First-principles data

AuF<sub>8</sub>K<sub>2</sub>Mn in C2/m, no. 12
functional: r2SCAN+U+rVV10
V/N: 16 Å3/atom

Ta8V2W2O7 in Cmmm
functional: GGA-PBE
density ρ: 13.46 g/cm3
signed distance to the hull of all other phases (positive above): 34 meV atom⁻¹
cohesive energy: 7.49 eV/atom
total DOS at the Fermi energy: 0.33 per eV per atom

EuBO<sub>3</sub> (europium(III) borate) in R-3c, no. 167
functional: r²SCAN
site magnetic moment (max.): 5.98 Bohr magnetons
magnetic polarization J: 1.11 T
energy of the lowest non-ferromagnetic order relative to the ferromagnetic state: 4 meV per magnetic atom

TeO<sub>2</sub> (tellurium(IV) oxide) in P2<sub>1</sub>/c, no. 14
functional: r²SCAN
E<sub>f</sub>: -1.0 eV/atom
measured: TeO2 (P41212): formation enthalpy = -77.69 kcal/mol (298 K)

D03 Mg<sub>3</sub>Tb
functional: GGA-PBE
density ρ: 3.91 g/cm3
signed distance to the hull of all other phases (positive above): -20 meV atom⁻¹
total DOS at the Fermi energy: 0.52 per eV per atom

BaCuLaSe<sub>3</sub> in Cmcm, no. 63
functional: r²SCAN
V/N: 28 Å3/atom

LiZrRhIn in F-43m
functional: r²SCAN
E<sub>f</sub>: -0.6 eV/atom

N<sub>5</sub>NbSr<sub>5</sub> in Pbcm, no. 57
functional: HSE
V/N: 19 Å3/atom
measured: volume = 19.22 Å³/atom (diffraction)

AgF<sub>6</sub>Ir in P-1, no. 2
functional: r²SCAN
calculated electronic band gap: 0.0 eV

TlInS<sub>2</sub> (thallium indium sulfide) in I4/mcm, no. 140
functional: r2SCAN+rVV10
density ρ: 6.32 g/cm3
signed distance to the hull of all other phases (positive above): 493 meV atom⁻¹
cohesive energy: 3.01 eV/atom
total DOS at the Fermi energy: 0.05 per eV per atom

Mn<sub>2</sub>O<sub>6</sub>RbRu in C2/m, no. 12
functional: r²SCAN
V/N: 12 Å3/atom

EuSe<sub>3</sub>Si in P2<sub>1</sub>, no. 4
functional: r2SCAN+rVV10
net magnetization: 1.4 μ_B/atom

GeHfN<sub>2</sub> in R3m, no. 160
functional: GGA-PBE
net magnetization: 0.0 μ_B/atom

spinel magnesium chromite
functional: r2SCAN+U
G: 76.7 GPa
Young's modulus: 202 GPa

KCrF3 in I4/mcm
functional: r2SCAN+U fit to orders, mean field
mean-field Néel temperature T_N from energy mapping: 156 K

CrCsCuSe<sub>3</sub> in Cmcm, no. 63
functional: r²SCAN
E<sub>f</sub>: -0.8 eV/atom